Simulation summary

rVV10+SOC run on Ti3S5Se (P3m1) finished: density of states within about 0.2 eV of the Fermi level = 0.625 states/eV per atom
r²SCAN run on TaRuSi (Cmcm), on the lattice of TaCoSi finished: density of states within about 0.2 eV of the Fermi level = 0.724 states/eV per atom, Drude plasma energy (mean over directions) = 4.818 eV, resistivity times mean free path, ρλ (mean over directions) = 9.255 10⁻¹⁶ Ω m²
LDA run on TiPtAg (I4mm) finished: density of states within about 0.2 eV of the Fermi level = 0.541 states/eV per atom, mean Fermi velocity = 3.349 10⁵ m/s
GGA-PBEsol run on ordered CuGa0.5In1.5 (P-4m2) finished: density of states within about 0.2 eV of the Fermi level = 0.334 states/eV per atom, Drude plasma energy (mean over directions) = 8.070 eV, Drude plasma energy (in the basal plane) = 8.128 eV, Drude plasma energy (along c) = 7.953 eV, resistivity times mean free path, ρλ (mean over directions) = 9.427 10⁻¹⁶ Ω m², resistivity times mean free path, ρλ (in the basal plane) = 9.335 10⁻¹⁶ Ω m²
OFR2 run on La2NiZnSi2 (Pmm2) finished: density of states within about 0.2 eV of the Fermi level = 0.730 states/eV per atom
r²SCAN run on Hf6CNO (P312), ε = -4.5% along [1-100], all other strain components zero finished: density of states within about 0.2 eV of the Fermi level = 0.600 states/eV per atom, energy relative to the unstrained cell = 35.09 meV/atom, uniaxial stress, positive in tension = -16.60 GPa
GGA-PBEsol run on CdHfAs2 (R-3m), on the lattice of MgHfAs2 finished: density of states within about 0.2 eV of the Fermi level = 0.271 states/eV per atom, mean Fermi velocity = 5.704 10⁵ m/s
WC run on Sc2SbBi (P63/mmc) finished: density of states within about 0.2 eV of the Fermi level = 0.235 states/eV per atom
optPBE-vdW run on LaGe2 (R-3m) finished: density of states within about 0.2 eV of the Fermi level = 0.634 states/eV per atom, mean Fermi velocity = 4.274 10⁵ m/s
AM05 run on MoPdNi2Ge2 (P4mm) finished: density of states within about 0.2 eV of the Fermi level = 0.860 states/eV per atom
HSE run on FeB-type TiSi, strained +3.38% in shear between [100] and [010] finished: density of states within about 0.2 eV of the Fermi level = 0.181 states/eV per atom, energy relative to the unstrained cell = 8.314 meV/atom, shear stress = 5.416 GPa
AM05 run on CaCdGe (P4/nmm) finished: density of states within about 0.2 eV of the Fermi level = 0.219 states/eV per atom
HISS run on MoSi2 (P4/mmm), in the MoAl2 lattice finished: density of states within about 0.2 eV of the Fermi level = 0.531 states/eV per atom
r²SCAN run on ScPd5P (P4/mmm) finished: density of states within about 0.2 eV of the Fermi level = 0.251 states/eV per atom
HSE run on TaIr2B4 (Immm), on the lattice of TaCo2B4 finished: density of states within about 0.2 eV of the Fermi level = 0.120 states/eV per atom
GGA-PBEsol run on CoNi3 (R-3m), +2.4% (0001) biaxial strain, out-of-plane dimension fixed finished: density of states within about 0.2 eV of the Fermi level = 1.323 states/eV per atom, mean Fermi velocity = 2.776 10⁵ m/s, spin polarisation near the Fermi level = -74.38 %, largest spin moment on one atom = 1.748 μB, energy relative to the unstrained cell = 20.31 meV/atom, mean in-plane stress, positive in tension = 12.09 GPa [observed: unstrained CoNi3 (alloy, Fm-3m): ordered moment = 1.9 μB (for Co, neutron diffuse scattering)]